First-principles data

| Crystal | Symmetry | Case | expt. | Functional | Remark | Result |
|---|---|---|---|---|---|---|
| Sn3S2Se4 | P3m1 | neutral Sn vacancy (site 3 of 3), 36-atom cell | - | HSE06 | - | calculated widest gap in the density of states around E_F 0.744 eV; calculated electronic gap between occupied and empty levels 0.744 eV |
| CdInGaSe4 | I-4 | - | - | r2SCAN | - | B_0 34 GPa |
| MgSnO2 | Pm | neutral Mg vacancy (site 1 of 3), 24-atom cell, from the pure elements | - | r2SCAN+D3(BJ) | - | ΔE_f 5.40 eV |
| NiFe | P-6m2 | - | NiFe (alloy, Fm-3m): ordered moment 2.6 μB (for Fe, neutron diffuse scattering) | vdW-DF-cx | - | density of states within about 0.2 eV of the Fermi energy 0.880 states/eV per atom; Fermi velocity averaged over the Fermi surface 3.351 10⁵ m/s; spin polarization ratio near the Fermi energy -52.66 %; largest local magnetic moment (spin contribution) 2.480 μ_B |
| ordered Ge0.75Sn0.25 | P3m1 | - | - | PBE | - | lattice parameter a 4.205 Å; lattice constant c 14.04 Å |
| CoFe | - | (010) thin film, about 10 Å thick ({110} on the underlying cubic axes), with Ru for the outermost Fe | - | PBEsol | - | net magnetization 1.83 μB/atom |
| TiTaSi4 | C2/m | (110) surface, 6.8 Å film | - | r2SCAN | doubtful: it includes the strain energy of another functional's geometry | surface energy 1.87 J/m2 |
| CoPdNi2 | C2/m | (010) surface, 7.8 Å film | - | PBE | - | surface energy 1.95 J/m2 |
| monoclinic Cr3Se4 | C2/m | (110) surface, 10.5 Å film | - | PBE | - | surface energy 0.54 J/m2 |
| TaWS4 | P-3m1 | N substituting for S (site 4 of 4), 1 in 24 | - | r2SCAN+D3(BJ) | - | lattice parameter a 3.234 Å; lattice constant c 24.64 Å; average nearest-neighbor distance at the 3-coordinate dopant site 2.023 Å; ΔV_atom/V_atom -0.574 % |
| MgCl2 | - | 2D slab | - | r2SCAN | - | ionization potential 7.94 eV |
| Sc2Ge2Se3S2 | P-3m1 | - | - | LDA | - | E_form -1.11 eV atom⁻¹ |
| BaLaFe2O6 | Fm-3m | - | - | LDA | - | density of states within about 0.4 eV of the Fermi energy 0.354 states/eV per atom; spin polarization ratio near the Fermi energy -51.21 %; Voigt–Reuss–Hill shear modulus 110.6 GPa; Young's modulus (Voigt–Reuss–Hill average) 279.7 GPa; largest local magnetic moment (spin contribution) 2.419 μ_B; isotropic Poisson ratio (VRH) 0.265 |
| monoclinic HfO2(001) surface | P21/c | 7.8 Å film | HfO2 (phase not stated): electron affinity 2.7 eV | PBEsol | - | CBM depth below vacuum 2.94 eV |
| ordered Sn0.5Ge0.5O2(100) surface | Pmn21 | 7.7 Å film | - | rigid-ion Morse (force field) | - | surface energy 2.36 J/m2 |
| SnSiC2 | P3m1 | - | - | PBEsol | - | calculated widest gap in the density of states around E_F 0.921 eV; calculated electronic gap between occupied and empty levels 0.921 eV |
| ordered Zr0.5Ti0.5O2(100) surface | C2/m | 10.1 Å film | - | HSE06 | - | CBM depth below vacuum 3.48 eV |
| WPb2(11-20) surface | P6222 | 10.2 Å film | - | PBEsol | - | WF 3.92 eV |
| bcc Fe | - | - | ordered moment 2.2 μB (bcc, for Fe, 0 K, neutron diffraction) | WC | - | density of states within about 0.4 eV of the Fermi energy 0.881 states/eV per atom; spin polarization ratio near the Fermi energy 34.86 %; largest local magnetic moment (spin contribution) 2.179 μ_B |
| TaSiC2 | P3m1 | - | - | PET-OMAD-S (machine-learned potential) | - | c44 49.17 GPa; isotropic Poisson ratio (VRH) 0.325; speed of sound (longitudinal, polycrystalline) 6.333 km s⁻¹; S-wave velocity of the polycrystalline material 3.225 km s⁻¹; Debye temperature from elastic constants 467.2 K |
| tetragonal PbTiO3 | - | N-for-O substitution (1-fold site), under +0.5% of biaxial strain in the (001) plane, 16.7% N | - | r2SCAN | doubtful: the moment doesn't fit the electron count, so bands are partly filled on this k-mesh | total spin magnetic moment of the cell 0.680 μ_B; largest local magnetic moment (spin contribution) 0.210 μ_B |
| PtI2 | P-1 | Bi-for-Pt substitution, 1 in 12 | - | PBEsol | - | lattice parameter a 6.833 Å; b-axis length 6.955 Å; lattice constant c 8.588 Å; average nearest-neighbor distance at the 4-coordinate dopant site 3.048 Å; ΔV_atom/V_atom 2.271 % |
| Bi2Nb2TeSe7 | Pm | - | - | PBE+D3(BJ) | - | average nearest-neighbor distance for tellurium atoms 2.930 Å; average nearest-neighbor distance for selenium atoms 2.596 Å |
| Co3Pt2Ni3 | Pmmm | - | - | PBEsol | - | lattice parameter a 3.587 Å; b-axis length 3.635 Å; lattice constant c 7.191 Å |